tetragonal Li2Mg3SnP4 (I-42m, No. 121) was studied in DFT (r2SCAN), where its ρ equals 2.62 g/cm³, its energy above the convex hull of competing phases equals 80 meV per atom and its cohesive energy equals 3.14 eV atom⁻¹. Within r2SCAN, initial state alone, monoclinic Sc3C2 (C2/m, No. 12) (element: C) is found to have a mean initial-state C 1s core-level binding energy of 281.99 eV and an initial-state ΔEB of C 1s (max − min over sites) of 0.46 eV. Within hybrid DFT (HSE06), orthorhombic Pa3AsN4 (Cmcm, No. 63) is found to have a bulk modulus calculated with the HSE06 hybrid functional of 165 GPa, a G_HSE06 of 55 GPa and a modulus of elasticity (HSE06) of 149 GPa. the monoclinic Cu2SiS3(13-3) surface (Cc, No. 9) was studied in DFT (r2SCAN) (remark: may be polar), where its surface formation energy equals 0.5 J m-2. Within hybrid DFT (HSE06), orthorhombic AgBi5Ta4O18 (Pmc21, No. 26) is found to have a volume of 14 Å³/atom. Be2SiC2 (P42/nmc) was studied in hybrid DFT (HSE06), where its theoretical minimum direct band gap equals 1.89 eV, its ρ equals 2.87 g/cm³ and its energy above the convex hull of competing phases equals 192 meV per atom. orthorhombic Sc2B3C (Fmmm, No. 69) was studied in DFT (r2SCAN), where its net magnetic moment μ equals 0.0 μB/atom. rhombohedral PbCoMnF6 (R3, No. 146) was studied in hybrid DFT (HSE06), where its theoretical energy band gap equals 4.5 eV. orthorhombic ScZr2Co (Pnma, No. 62) was studied in DFT (r2SCAN), where its net magnetic moment μ equals 0.0 μB/atom. orthorhombic Y3As2Se (Immm, No. 71) was studied in DFT (r2SCAN), where its volume equals 24 Å³/atom. The (211) surface of ErPt3 (Pm-3m) was studied in DFT (r2SCAN), where its work function φ equals 4.3 eV. rhombohedral FeB2 (R-3m, No. 166) was studied in DFT (r2SCAN), where its E_form equals -0.1 eV atom⁻¹. tetragonal BaHgSe2 (I4/mcm, No. 140) was studied in r2SCAN+rVV10, where its net magnetic moment μ equals 0.0 μB/atom. cubic Cs2NaYH6 (Fm-3m, No. 225) was studied in PBE0, where its theoretical energy band gap equals 4.7 eV. Within DFT (r2SCAN), trigonal KBa3Sr4Ir4Ta4O24 (P-3m1, No. 164) is found to have an E_form of -2.6 eV atom⁻¹. Within DFT (r2SCAN), rhombohedral ZnGeO3 (R-3, No. 148) is found to have a volume of 10 Å³/atom. Within DFT (r2SCAN), rhombohedral Nb6Co3NiSi2 (R-3m, No. 166) is found to have an E_form of -0.4 eV atom⁻¹. Within DFT (r2SCAN), a neutral O vacancy in Ga2Al4O9 (C2/m) (O-rich) is found to have a formation energy of 4.3 eV. orthorhombic FeTeO3 (Pnma, No. 62) was studied in r2SCAN+U, where its E_form equals -1.3 eV atom⁻¹. Within the study of a defect in HSE06 (on r2SCAN's structures), F at the O position (FO) in trigonal SrPa2O6 (P-31m, No. 162) is found to have a HSE06 dopant donor ionization energy EC − ED of 0.43 eV and a min(ET − EV, EC − ET) for the deepest defect level in HSE06 of 0.43 eV. Within r2SCAN+rVV10, tetragonal NaNbSb (P4/nmm, No. 129) is found to have a volume of 23 Å³/atom. Within r2SCAN+rVV10, monoclinic Rb2Sr3Cl8 (C2/m, No. 12) is found to have a bulk modulus of 16 GPa. Within DFT (r2SCAN), monoclinic LiMgCdAlO4 (Pc, No. 7) is found to have an E_form of -2.5 eV atom⁻¹. hexagonal Ti6Hg2PbC3 (P63/mmc, No. 194) was studied in DFT (r2SCAN), where its ρ equals 8.60 g/cm³, its energy above the convex hull of competing phases equals 0 meV per atom, its cohesive energy equals 5.23 eV atom⁻¹ and its Fermi-level density of states equals 0.37 per eV per atom. rhombohedral Rh7Ga2As3 (R-3m, No. 166) was studied in r2SCAN+rVV10, where its volume equals 15 Å³/atom. rhombohedral Sr2Pd2Au15 (R-3m, No. 166) was studied in DFT (r2SCAN), where its ρ equals 14.90 g/cm³, its energy above the convex hull of competing phases equals 24 meV per atom, its cohesive energy equals 3.61 eV atom⁻¹ and its Fermi-level density of states equals 0.30 per eV per atom. Within r2SCAN+rVV10, orthorhombic MgCdZnTeO6 (Pna21, No. 33) is found to have a bulk modulus of 143 GPa. Mn2O3 (Pbca) was studied in r2SCAN+U, where its volume equals 11 Å³/atom. As measured, Mn2O3 (Pbca) has a volume of 10.44 Å³/atom (diffraction). Within DFT (r2SCAN), monoclinic MgZnAlO2(BO3) (P2/m, No. 10) is found to have an E_form of -2.7 eV atom⁻¹. the tetragonal SnGe9(210) surface (I-4, No. 82) was studied in r2SCAN+rVV10, where its surface formation energy equals 1.2 J m-2. monoclinic Li4Sr2CaSi2N6 (Cm, No. 8) was studied in an estimate of Ce³⁺'s light (r2SCAN+U ΔSCF and a learned potential's force constants), where its estimated Ce³⁺ Stokes shift equals 0.37 eV and its estimated FWHM of each of the two Ce³⁺ emission bands at 300 K equals 256 meV. orthorhombic LuBeAlO4 (Pnma, No. 62) (ion: Cu, by: interstitial, directions: 1) was studied in PBEsol (on a learned potential's structures, which DFT didn't relax again where its forces were small, with any size correction from that potential's own relaxations), where its diffusion barrier of interstitial copper along the most favourable path equals 0.78 eV.